Simulation summary

Formula  Symmetry  Theory  Result  observed
Sc2ZrFe6  I41/amd  DFT-r2SCAN  cell volume per atom 14.7 Å^3/atom  -
MnFe2O4  Cmcm  r2SCAN+U  calculated band-gap energy 1.26 eV  MnFe2O4 (Fd-3m): optical gap = 1.5 eV (nanostructure, 6 nm, diffuse reflectance)